DFT results

formula & symmetry & case & lab value & theory & remark & result \\
\hline
ZnIr4La2Ge3 & P-4m2 & - & - & r²SCAN & - & unit cell dimension a 4.243 Å; c-axis length 10.34 Å \\
Mo3Ni2O8 & P63mc & Zn_Ni center (6-fold site), 1 in 4 & - & r²SCAN & doubtful: the cells may differ in a second way, such as a distortion that only some of them made, so their differences needn't come from the stated change & unit cell dimension a 5.746 Å; c-axis length 10.21 Å; average of the 6 shortest interatomic distances from the doping site 2.124 Å; change in average atomic volume 3.702 % \\
chalcopyrite ZnSiAs2 & I-42d & - & a = 5.61, c = 10.88 Å & r²SCAN & - & unit cell dimension a 5.610 Å; c-axis length 10.91 Å \\
InPtRh2 & I4/mmm & Ag_In center, 1 in 8 & - & r²SCAN & - & unit cell dimension a 4.013 Å; c-axis length 7.648 Å; average of the 12 shortest interatomic distances from the doping site 2.788 Å; change in average atomic volume -0.494 % \\
Sn3Ge3Se5Te & Cm & - & - & GGA-PBEsol & - & unit cell dimension a 18.09 Å; b-axis lattice constant 4.097 Å; c-axis length 8.314 Å; ∠(a, c) of the conventional cell 104.6 deg \\
Pd3Co & R-3m & - & - & GGA-PBEsol & - & unit cell dimension a 2.698 Å; c-axis length 26.05 Å; density 11.47 g/cc; average nearest-neighbor distance 2.600 Å; shortest interatomic distance 2.567 Å \\
ZrLaBa2O6 & C2/m & - & - & r²SCAN & - & unit cell dimension a 10.68 Å; b-axis lattice constant 6.166 Å; c-axis length 6.242 Å \\
Ir3Ge & I4/mcm & Ru_Ir center (12-fold site), 16.7% Ru & - & r²SCAN & - & unit cell dimension a 5.252 Å; c-axis length 8.246 Å; average of the 12 shortest interatomic distances from the doping site 2.751 Å; change in average atomic volume -0.383 % \\
InNbO4 & P2/c & La substituting for Nb, 1 in 4 & - & r²SCAN & - & unit cell dimension a 5.004 Å; b-axis lattice constant 5.856 Å; c-axis length 5.251 Å; average of the 6 shortest interatomic distances from the doping site 2.361 Å; change in average atomic volume 6.007 % \\
HgCd5Se4Te2 & Cm & - & - & HSE & - & unit cell dimension a 16.45 Å; b-axis lattice constant 4.451 Å; c-axis length 10.59 Å \\
Ir2RhGa6 & P-3m1 & - & - & r²SCAN & - & unit cell dimension a 4.152 Å; c-axis length 10.14 Å \\
Mo4Nb4O19N & I4mm & - & - & r²SCAN & - & unit cell dimension a 9.851 Å; c-axis length 8.193 Å \\
Sc2PdAu & P4/mmm & Hf substituting for Sc, 1 in 16 & - & r²SCAN & - & unit cell dimension a 3.344 Å; c-axis length 6.680 Å; average of the 14 shortest interatomic distances from the doping site 3.066 Å; change in average atomic volume 0.198 % \\
Ge2N2O & Cm & Li_Ge center, 1 in 12 & - & HSE & - & unit cell dimension a 5.818 Å; b-axis lattice constant 9.422 Å; c-axis length 5.177 Å; average of the 4 shortest interatomic distances from the doping site 1.934 Å; change in average atomic volume 2.127 % \\
Cd2SSe & I41/amd & - & - & r²SCAN & - & unit cell dimension a 5.576 Å; c-axis length 11.13 Å \\
ordered Hf0.6Zr0.4Se1.2Te0.8 & P3m1 & Ta_Zr center (site 1 of 2), 1 in 6 & - & r2SCAN+D3(BJ) & - & unit cell dimension a 3.819 Å; c-axis length 32.24 Å; average of the 6 shortest interatomic distances from the doping site 2.715 Å; change in average atomic volume -1.063 % \\
CoMoVTi & P4mm & Cu_Co center, 1 in 8 & - & r²SCAN & - & unit cell dimension a 3.040 Å; c-axis length 5.954 Å; average of the 14 shortest interatomic distances from the doping site 2.806 Å; change in average atomic volume 0.502 % \\
hexagonal perovskite Ta4Ba5O15 & - & Zr_Ta center (3-fold site), 1 in 4 & - & r²SCAN & - & unit cell dimension a 5.821 Å; c-axis length 11.97 Å; average of the 3 shortest interatomic distances from the doping site 1.988 Å; change in average atomic volume 1.809 % \\
ordered LuTa0.5Nb0.5O4 & P2 & - & - & r²SCAN & - & unit cell dimension a 5.055 Å; b-axis lattice constant 5.385 Å; c-axis length 5.239 Å \\
ordered PbSnS1.5Se0.5 & Pm & Ge_Sn center (next to 4 S and 2 Se), 1 in 8 & - & GGA-PBEsol & - & unit cell dimension a 7.180 Å; b-axis lattice constant 4.127 Å; c-axis length 7.193 Å; average of the 6 shortest interatomic distances from the doping site 2.820 Å; change in average atomic volume -0.843 % \\
zinc-blende GaP & F-43m & Na substituting for Ga, 6.25% Na & - & r²SCAN & - & unit cell dimension a 5.489 Å; average of the 4 shortest interatomic distances from the doping site 2.621 Å; change in average atomic volume 2.075 % \\
GaFeMn2 & P4/mmm & - & - & GGA-PBEsol & - & unit cell dimension a 3.816 Å; c-axis length 3.182 Å \\
chalcopyrite AgGaS2 & I-42d & Na substituting for Ga, 1 in 10 & - & r²SCAN & - & unit cell dimension a 5.732 Å; c-axis length 10.64 Å; average of the 4 shortest interatomic distances from the doping site 2.609 Å; change in average atomic volume 1.499 % \\
IrRuO4 & Cmmm & - & - & r²SCAN & - & unit cell dimension a 6.350 Å; b-axis lattice constant 6.360 Å; c-axis length 3.148 Å \\